DFT results

When the (100) surface of tetragonal YOCl (P4/nmm) (5.8 Å film) is calculated with HSE06@PBE, the CBM depth below vacuum is 1.8 eV.

We ran PBEsol on a slab cut parallel to the (11-20) plane of Al6Cu3Ir (roughly 8 Å in thickness, outermost Al sites occupied by Ga) and found that its vacuum work function is 4.7 eV.

We ran LDA on a neutral In vacancy (site 2 of 2) in CaIn6Sn (P4/mmm) (32-atom cell, from the pure elements) (remark: doubtful: it includes the strain energy of another functional's geometry) and found that its defect formation energy is 0.9 eV.

We ran TASK on a Sc3TeSe(010) slab (No. 11) (film thickness 5.8 Å) (remark: doubtful: the cell's symmetry or starting geometry may have kept it from a lower structure) and found that its vacuum work function is 2.7 eV.

When V2Ga3Si (Fdd2) is calculated with MACE-MPA-0 (machine-learned potential), the bulk elastic modulus is 74 GPa.

We ran HSE06 on a Pt3Fe2(010) slab (No. 43) (film thickness 12.9 Å) (remark: doubtful: the cells may be in different spin or electronic states, so their differences needn't come from the stated change) and found that its near-Fermi-level density of states (DOS, window half-width ≈ 0.2 eV) is 0.315 states/eV per atom, its spin polarization ratio near the Fermi energy is -14.57 % and its largest single-site spin moment (m_max) is 3.656 μ_B.

When an Ir_{Rh} center in Al2NiRhLa (No. 67) (1-in-6 replacement) is calculated with r²SCAN, the substitutional energy is 0.0 eV.

We ran HSE06 on a V_{Se}× center in a sheet of Hf3Se2 (20-atom simulation cell) and found that its calculated ε(lowest unoccupied) − ε(highest occupied) is 0.000 eV.

When a GaMn4Hf5(110) slab (No. 123) (film thickness 8.9 Å) is calculated with PBEsol, the surface energy σ is 2.2 J m⁻².

We ran r²SCAN on a V_{Ag}× center in GaAgAu5 (No. 123) (28 atoms per supercell, pure elements as reference) and found that its defect formation energy is 0.6 eV.

When Zn2Cu9Ge (No. 123) is calculated with r²SCAN, the unit-cell edge length a is 3.661 Å and the cell parameter along the c axis is 10.79 Å.

We ran PET-OMAD-S (machine-learned potential) on a Rh3Mg2Si(010) slab (No. 65) (film thickness 19.0 Å) and found that its surface energy σ is 1.9 J m⁻².

We ran PBEsol on a RhLaGe2(001) slab (No. 63) (film thickness 4.3 Å) and found that its vacuum work function is 4.0 eV.

We ran r²SCAN on an AlGa2CuSr(100) slab (No. 119) (film thickness 8.4 Å) and found that its mean nearest-neighbour distance is 2.646 Å, its distance between the top and bottom atomic planes of the slab is 6.598 Å and its minimum atomic pair distance r_min is 2.425 Å.

We ran PBEsol on a Na_{Sn} center in A15 SnNb3 (No. 223) (12.5% Na substitution) and found that its near-Fermi-level density of states (DOS, window half-width ≈ 0.4 eV) is 1.179 states/eV per atom.

We ran PBEsol+DMFT on an A15 Fe(001) slab (No. 223) (film thickness 5.0 Å) and found that its largest long-lived d-shell local moment in the paramagnetic state is 2.835 μ_B and its maximum instantaneous local moment of a d shell is 2.938 μ_B.

When a V_{C}× center in Si3C (No. 164) (32-atom simulation cell) is calculated with r²SCAN, the average nearest-neighbor outward relaxation at the defect site is -0.272 Å and the maximum host-atom displacement is 1.403 Å.

When Cd0.5Zn0.5S0.5Se0.5 (wurtzite, P63mc) is measured, the band gap is 2.43 eV (film, 300 K, optical transmission). We ran evGW0@PBEsol on ordered Cd0.5Zn0.5S0.5Se0.5 (No. 115) and found that its calculated largest energy gap near the Fermi level is 1.759 eV and its calculated ε(lowest unoccupied) − ε(highest occupied) is 1.759 eV.

When ordered Zn0.5Hg0.5Se0.25Te0.5S0.25 (No. 1) is calculated with PBEsol, the ΔHf is -0.3 eV per atom.

We ran HSEsol on Ga3MnY2 (No. 194) and found that its near-Fermi-level density of states (DOS, window half-width ≈ 0.4 eV) is 0.447 states/eV per atom, its spin polarization ratio near the Fermi energy is 14.79 % and its largest single-site spin moment (m_max) is 4.184 μ_B.

We ran WC on the (111) surface of Rb2NbCl6 (Fm-3m) (17.2 Å film) and found that its calculated VBM–CBM gap is 0.0 eV.

We ran r²SCAN on a Zr_{Ba} center in cubic perovskite FeBaO3 (1-in-8 replacement) (remark: doubtful) and found that its spin polarization ratio near the Fermi energy is -1.90 %.

We ran rev-vdW-DF2 on a Nb4SiBi2(100) slab (No. 140) (film thickness 10.5 Å) and found that its vacuum work function is 4.5 eV.

We ran HSE06 on ordered Hf0.5Zr0.5NbSi (No. 107) and found that its near-Fermi-level density of states (DOS, window half-width ≈ 0.4 eV) is 0.396 states/eV per atom.